Simulation summary

OFR2 predicts that cubic Laves phase YbAl2 has an average volume per atom of 19.6 Å³ per atom.
MS2 gives Hf3Ge2 (P4/mbm) an average volume per atom of 18.2 Å³ per atom.
r2SCAN0 gives YNiGe3 (Cmmm) an average volume per atom of 17.5 Å³ per atom.
DFT-LDA gives Bi2Hg3S2Cl8 (C2/m) an average volume per atom of 25.1 Å³ per atom. Experiment gives Bi2Hg3S2Cl8 (C2/m) a volume of 26.40 Å³/atom (293 K, diffraction).
r2SCAN+D4 gives CeCoIn5 (P4/mmm) an average volume per atom of 22.7 Å³ per atom. In the lab, it shows a volume of 22.80 Å³/atom (diffraction).
vdW-DF2 gives chalcopyrite CdGeAs2 an average volume per atom of 28.9 Å³ per atom.
vdW-DF3-opt2 gives olivine LiFePO4 an average volume per atom of 10.3 Å³ per atom. Experimentally, LiFePO4 (Pnma) has a volume of 10.41 Å³/atom (293 K, diffraction).
HSE06+D3 gives ErBiW2O9 (Pnma) an average volume per atom of 13.2 Å³ per atom. Experiment gives it a volume of 13.79 Å³/atom (293 K, diffraction).